First-principles data

crystal  symmetry  case  functional  remark  highest-frequency Γ mode without LO–TO splitting [cm^-1]  measured
B2 MgAg  Pm-3m, No. 221  -  EAM (force field)  without LO-TO splitting  236  -
tetragonal WIr2Ag  P4/mmm, No. 123  -  PET-MAD-S 1.6 (machine-learned potential)  without LO-TO splitting  191  -
InScN2  P3m1  -  PBEsol  without LO-TO splitting  561  -
zinc-blende AlAs  F-43m  -3.6% uniaxial strain along [110]  PBEsol  without LO-TO splitting  364  unstrained AlAs (zinc blende, F-43m): highest zone-centre phonon = 363 cm⁻¹ (Raman)
hexagonal Ta2NbN3  P-6, No. 174  -  MACE-MPA-0 (machine-learned potential)  without LO-TO splitting  547  -
rhombohedral Al3S2  R32, No. 155  -  PBEsol  without LO-TO splitting  341  -
wurtzite zinc monoselenide  P63mc, No. 186  -  PBEsol  without LO-TO splitting  215  ZnSe (zinc blende, F-43m): highest zone-centre phonon = 205 cm⁻¹ (powder, 300 K, Raman scattering)
half-Heusler titanium cobalt antimonide  -  at 2 GPa  PBEsol  without LO-TO splitting  270  TiCoSb (half-Heusler, F-43m) at ambient pressure: highest zone-centre phonon = 264 cm⁻¹ (300 K, Raman spectroscopy)